PbSnTe2 (Amm2), sheet, 2 layers / rSCAN (remark: doubtful) / ionization potential 3.89 eV
TiAu2Al (Fm-3m), Pt-on-Au substitution (PtAu), on 1 of 16 sublattice sites / WC (remark: doubtful: it includes the strain energy of another functional's geometry) / ΔE_sub -0.93 eV
FePd3 (R-3m) / PBEsol / volume 13.9 Å³/atom
(100)-oriented CsAlTe2 surface (I4/mcm), 9.0 Å thin film / PBEsol / electron affinity 2.92 eV
(100)-oriented NaCd2InS4 surface (I-42m), 9.0 Å thin film / PET-OMAD-S (machine-learned potential) / surface formation energy 0.56 J/m^2
Ga3AlAs2Sb2 (C2), Pb-on-Ga substitution (PbGa) (site 2 of 2), on 1 of 12 sublattice sites / LDA (remark: doubtful: it includes the strain energy of another functional's geometry) / ΔE_sub 1.34 eV
(100)-oriented Ga2Al5N7 surface (C2/m), 9.1 Å thin film / PBEsol (remark: doubtful: the cells may differ in a second way, such as a distortion that only some of them made, so their differences needn't come from the stated change) / surface formation energy 1.72 J/m^2
ScSbTe (I4/mmm) / r2SCAN / volume 25.8 Å³/atom
(100)-oriented LaPd2Sn2 surface (C2/m), 8.4 Å thin film / HSE06 / D(E) averaged from about 0.2 eV below to about 0.2 eV above EF 0.633 states/eV per atom
TiCo (Pm-3m) / r2SCAN / D(E) averaged from about 0.4 eV below to about 0.4 eV above EF 0.648 states/eV per atom / spin polarisation near the Fermi level 63.27 % / highest spin magnetic moment among all atomic sites 1.285 μB
Ru3GaAl2 (Cmmm) / SevenNet-0 (machine-learned potential) / volume 13.7 Å³/atom
Ag2SnBiTe4 (P2/m), Sb-on-Bi substitution (SbBi), on 1 of 4 sublattice sites / r2SCAN / D(E) averaged from about 0.4 eV below to about 0.4 eV above EF 0.273 states/eV per atom
Zr2In (C2/m), (001) surface, 20.7 Å film / SOGGA / WF 3.67 eV
SrLaNiO4 (Cmcm), Ti-on-La substitution (TiLa), on 1 of 4 sublattice sites / HISS / M_tot per cell 5 μB / highest spin magnetic moment among all atomic sites 1.715 μB
CoPdAu2In (P3m1), neutral In vacancy, 30-atom cell / OFR2 / D(E) averaged from about 0.4 eV below to about 0.4 eV above EF 0.526 states/eV per atom / spin polarisation near the Fermi level -0.09 % / M_tot per cell 0.103 μB / highest spin magnetic moment among all atomic sites 2.051 μB
ScZrSe, (101) film, about 10 Å thick (on the ordered crystal's own axes), with Ga for the outermost Sc / r2SCAN / D(E) averaged from about 0.2 eV below to about 0.2 eV above EF 0.717 states/eV per atom
Bi3InSe6 (Cm), Si-on-Bi substitution (SiBi) (site 1 of 3), on 1 of 9 sublattice sites / HSE06+D3(BJ) / theoretical largest gap near EF 0.594 eV / theoretical energy separation between the highest filled and lowest empty states 0.594 eV / M_tot per cell 1 μB / highest spin magnetic moment among all atomic sites 0.216 μB [observed: Bi1.5In0.5Se3 (alloy, R-3m): band gap = 0.6 eV (film, optical)]
MgYPd5As2 (P4/mmm) / r2SCAN / volume 17.0 Å³/atom
Sc2Ni3Sn2 (Cm) / PBEsol+DMFT / theoretical band gap 0.00 eV
TiZr2TaSe8 (P2/m) / LDA (remark: doubtful: it includes the strain energy of another functional's geometry) / enthalpy of formation -1.12 eV atom⁻¹
thortveitite-type Lu2Si2O7, Be-on-Si substitution (BeSi), on 1 of 6 sublattice sites / r2SCAN+D3(BJ) / M_tot per cell 2 μB / highest spin magnetic moment among all atomic sites 0.578 μB
(110)-oriented ScHfRhZn surface (P4mm), 9.1 Å thin film / r2SCAN / D(E) averaged from about 0.2 eV below to about 0.2 eV above EF 0.662 states/eV per atom
Fe5Ag4Ni (Pmmm) / r2SCAN (remark: doubtful: it includes the strain energy of another functional's geometry) / enthalpy of formation 0.34 eV atom⁻¹
SO3 (P2_1/c), Br-on-O substitution (BrO) (site 1 of 3), on 1 of 24 sublattice sites / rVV10 / M_tot per cell 1 μB / highest spin magnetic moment among all atomic sites 0.210 μB
ZrRh8Sb2 (Immm), neutral interstitial H (H_i), 33-atom supercell / r2SCAN+SOC / D(E) averaged from about 0.4 eV below to about 0.4 eV above EF 0.722 states/eV per atom
LaRhAsO (P4/nmm), neutral vacant La site (VLa), 32-atom supercell / r2SCAN / D(E) averaged from about 0.4 eV below to about 0.4 eV above EF 0.364 states/eV per atom
Sr2MgIn3Al4 (P-4m2) / r2SCAN / a-axis length 4.599 Å / c-axis lattice parameter 11.84 Å
La2ScAg (P4mm) / PET-OMAD-S (machine-learned potential) / frequency of the lowest Γ-point optical mode (negative values denote imaginary frequencies) 42.92 cm^-1
YAl3N4 (Pm-3m) / PBEsol / electron effective mass 0.33 m_0
TlMnAlF6 (P312), Cl-on-F substitution (ClF), on 1 of 18 sublattice sites / LDA / M_tot per cell 15 μB / highest spin magnetic moment among all atomic sites 4.862 μB
Mg2Sc2Cu (I4/mmm) / SCAN+rVV10 (remark: doubtful: the average over energy may be far from the value at the Fermi level itself, and can even change the other way) / D(E) averaged from about 0.4 eV below to about 0.4 eV above EF 0.766 states/eV per atom
(11-20)-oriented CaZnOS surface (P6_3mc), 7.5 Å thin film / HSE06 / surface formation energy 0.74 J/m^2